Simulation summary

| Crystal | Symmetry | Case | Theory | Remark | Result | measured |
|---|---|---|---|---|---|---|
| As$_{4}$Ba$_{3}$In$_{2}$ | C2/c, monoclinic | - | r2SCAN+rVV10 | - | cell volume per atom 32.0 Å3/atom | - |
| Ca$_{2}$O$_{8}$V$_{3}$ | C2/m, monoclinic | - | HSE06 | - | cell volume per atom 12.0 Å3/atom | - |
| LiO$_{4}$ScTi | P4$_{1}$22, tetragonal | - | r²SCAN | - | r2SCAN electronic dielectric constant 4.18 | - |
| SrLuGa3S7 | P31c | (2-1-12) surface | r2SCAN+rVV10 | perhaps lowered by a distortion | γ$_{surf}$ 0.59 J m⁻² | - |
| B$_{3}$SnTi$_{2}$ | P-3m1, trigonal | - | r²SCAN | - | formation energy -0.83 eV per atom | - |
| AlBaCaLaSe$_{5}$ | Fmmm, orthorhombic | - | r2SCANh | - | cell volume per atom 26.8 Å3/atom | - |
| NaPrTe2 | R-3m | - | r2SCAN+rVV10 | 4f moments left out | net magnetization 0.00 μ_B/atom | - |
| Al$_{10}$FeMo$_{9}$O$_{30}$ | P1, triclinic | - | r2SCAN+U | - | formation energy -2.56 eV per atom | - |
| Sr2HfZrO6 | R-3 | - | PBE0 | - | calculated band gap 6.27 eV | - |
| Ga$_{10}$Mg$_{3}$P$_{16}$Sn$_{3}$ | P-43n, cubic | - | r²SCAN | - | net magnetization 0.00 μ_B/atom | - |
| Cr$_{2}$O$_{12}$TiZr$_{2}$ | C2/c, monoclinic | - | r²SCAN | - | mass per unit volume 2.84 g cm⁻³; energy relative to competing phases 44 meV atom⁻¹; cohesive energy per atom 6.03 eV per atom | - |
| lutetium monoxide (LuO) | Fm-3m, cubic | - | r²SCAN | - | net magnetization 0.00 μ_B/atom | - |
| Gd$_{8}$O$_{32}$ReTa$_{7}$ | C2, monoclinic | - | r²SCAN | the magnetic order is undecided | net magnetization 0.04 μ_B/atom | - |
| As$_{2}$Cs$_{2}$Si | P4$_{2}$/mcm, tetragonal | - | r2SCAN+rVV10 | - | cell volume per atom 35.0 Å3/atom | As2Cs2Si (Ibam): volume 35.06 Å³/atom (diffraction) |
| As$_{2}$BeSn | P-4m2, tetragonal | - | r²SCAN | - | bulk modulus B$_{0}$ 69 GPa | - |
| CrO$_{16}$Te$_{7}$ | P1, triclinic | (1-11) surface | r²SCAN | - | γ$_{surf}$ 0.54 J m⁻² | - |
| Lu$_{2}$O$_{7}$Pt$_{2}$ | Fd-3m, cubic | - | HSE06 | - | calculated band gap 3.34 eV | - |
| K2HfO3 | Immm | - | r2SCAN+rVV10 | - | mass per unit volume 5.72 g cm⁻³; energy relative to competing phases 189 meV atom⁻¹; cohesive energy per atom 5.45 eV per atom | - |
| Cu$_{3}$NaSe$_{8}$Sn$_{2}$Zn$_{2}$ | P-4, tetragonal | - | HSE06 | - | calculated band gap including spin-orbit coupling 1.01 eV | - |
| Gd$_{2}$I$_{2}$KO$_{4}$Y | P4/mmm, tetragonal | - | r2SCAN+rVV10 | - | mass per unit volume 5.90 g cm⁻³; energy relative to competing phases 96 meV atom⁻¹; cohesive energy per atom 5.87 eV per atom | - |
| YCo2P2 | I4/mmm | interstitial H | r²SCAN | - | difference in total cell magnetic moment (with minus without one interstitial H atom) 0.02 Bohr magnetons | - |
| Cs$_{16}$O$_{29}$W$_{7}$ | Pm, monoclinic | - | HSE06 | - | calculated band gap 2.98 eV | - |
| AlV | P4/mmm, tetragonal | - | r²SCAN | - | mass per unit volume 4.39 g cm⁻³; energy relative to competing phases 8 meV atom⁻¹; cohesive energy per atom 4.43 eV per atom; electronic DOS g(E$_{F}$) 0.52 per eV per atom | - |
| As$_{3}$B$_{4}$O$_{16}$Sb | P-4, tetragonal | - | r²SCAN | - | rigidity modulus 39 GPa; E 95 GPa | - |